| formula | symmetry | case | functional | remark | calculated energy band gap [eV] | experiment |
|---|---|---|---|---|---|---|
| pyrite-type PtP2 | Pa-3 | - | an optimally tuned hybrid with spin-orbit coupling | - | 1.52 | - |
| O4RuTi | I41md, no. 109 | - | HSE06 hybrid DFT | - | 1.45 | - |
| CoCrZrO5 | Cc | - | r2SCAN+U | - | 0.74 | - |
| AlBe2NO2 | P-3m1, no. 164 | - | HSE06 hybrid DFT | - | 6.40 | - |
| OsPdS3 | P21/c, no. 14 | - | r2SCAN+rVV10 | without spin-orbit coupling | 0.00 | - |
| NaMgCd6 | P-6m2 | - | r2SCAN meta-GGA | - | 0.00 | - |
| O4Pb3Ti | P21/m, no. 11 | spin polarization neglected | r2SCAN+U+rVV10 | - | 0.00 | - |
| TlCuFe2Se2S2 | P2 | - | HSE06 hybrid DFT | - | 1.61 | - |
| CdCuO2 | C2/m, no. 12 | - | r2SCANh | - | 1.67 | - |
| Mn6NaO12P | I41/acd, no. 142 | - | r2SCAN+U | - | 1.05 | - |
| chromium dichloride | P21/c, no. 14 | - | HSE06 hybrid DFT | - | 2.21 | - |
| CCsTe2V2 | P4/mmm, no. 123 | - | r2SCAN meta-GGA | - | 0.00 | - |
| TiCrGe | P-62m | - | DFT (PBEsol) | - | 0.00 | - |
| Ge3Zr2 | Imma, no. 74 | - | r2SCAN meta-GGA | - | 0.00 | - |
| ordered Ga0.5Al1.5O3 | P-1, no. 2 | - | GW (G0W0 from r2SCAN) | - | 7.07 | Ga0.5Al1.5O3 (alloy, R-3c): band gap = 7.88 eV (film, XPS energy-loss onset) |
| Cd2HgPt3 | Cmmm, no. 65 | - | HSE06 hybrid DFT | - | 0.00 | - |